CuMn2Se4 (space group C2/m)
functional: HISS
average DOS within approximately ±0.2 eV of the Fermi level: 0.277 states/eV per atom
degree of spin polarisation around E_F: 99.97 %
largest on-site spin moment: 4.373 μB

TaS2 (space group P-6m2)
functional: r2SCAN meta-GGA
remark: doubtful: it includes the strain energy of another functional's geometry
enthalpy of formation: -1.2 eV per atom
lab value: TaS2 (P63/mmc): formation enthalpy = -354 kJ/mol (powder, Kubaschewski's thermochemical tables)

TiTcPtAl (space group F-43m)
functional: DFT (PBEsol)
V/N: 14 Å³/atom

CrB-type VB (space group Cmcm), -1.5% uniaxial strain along [100]
functional: r2SCAN meta-GGA
average DOS within approximately ±0.2 eV of the Fermi level: 0.287 states/eV per atom
average electron speed at the Fermi level: 4.247 10⁵ m/s
E_strained − E_unstrained: 3.133 meV atom⁻¹
uniaxial normal stress (compression negative): -7.420 GPa

ordered AlP0.2As0.8 (space group R-3m)
functional: PET-MAD-S 1.6 (machine-learned potential)
V/N: 18 Å³/atom

SrMn2O8 (space group P-3m1)
functional: LAK
remark: doubtful: it includes the strain energy of another functional's geometry
enthalpy of formation: -1.6 eV per atom

AgSnSb (space group P3m1)
functional: DFT (PBEsol)
lowest optical phonon frequency at Γ (imaginary shown as negative): 89.69 cm^-1

GdPdBi (space group P42/mmc)
functional: SCAN+rVV10
magnetic moment: 2.5 μ_B/atom